At the GGA-PBEsol level, ZnTe (Pnma) (at 2 GPa) (remark: doubtful) shows a mean electron mass of 0.17 electron masses. In experiments on ZnTe (F-43m) at ambient pressure, the electron mass is 0.13 m_e.
At the optB86b-vdW level, Y2SiGe (Amm2) shows a calculated band gap of 0.00 eV.
At the r2SCAN+rVV10 level, hexagonal TlF (P6₃/mmc) shows an energy of formation of -1.78 eV per atom. As measured, TlF (Pbcm) has a formation enthalpy of -312.5 kJ/mol, or -1.619 eV/atom (298 K).
According to GFN1-xTB (tight binding), trigonal AlGa₃NAs₃ (P3m1) has a shear modulus (Hill average) of 27.29 GPa, a Young's modulus (Hill average) of 71.97 GPa, an elastic constant C11 of 108.1 GPa, an elastic constant C12 of 52.01 GPa, an elastic constant C13 of 37.75 GPa and an elastic constant C33 of 124.2 GPa.
According to LDA, alpha-KrF₂ (at 4 gigapascals) (remark: doubtful) has a hole mass (harmonic mean over directions) of 1.543 m_e.
According to TM, Ca2YSe3 (P-3m1) has a volume of 24.8 Å³ per atom.
According to HSE, rhombohedral BiLaMg₂O₆ (R3) has a calculated band gap of 3.16 eV.
At the HSE level, hexagonal Ga₃Pd₂ (P6₃/mmc) (remark: without LO-TO splitting) shows a top optical phonon of 196 cm⁻¹.
At the GGA-PBEsol level, tetragonal InLaCa₂Si (I4mm) ((001)-plane biaxial strain: -0.5%) shows a calculated band gap of 0.00 eV.
According to mTASK, rhombohedral VCr₂CdO₆ (R3) has a largest spin moment on one atom of 3.151 μB.
According to rVV10, triclinic C₁₇H₂₂O₅S (P1) (at 3 gigapascals) has a calculated band gap of 2.99 eV.
At the GW (G0W0@r2SCAN) level, perovskite MgGeO₃ (Pnma) shows an onset of strong absorption (10 per μm) of 6.366 eV, a reflectance at 589 nm of 8.255 %, a refractive index at 589 nm of 1.806, an extinction coefficient at 589 nm of 0.000, a refractive index at 193 nm of 2.114 and an extinction coefficient at 193 nm of 0.164. In experiments on MgGeO3 (phase not stated), the refractive index is 1.759 (at 589 nm, greatest principal value).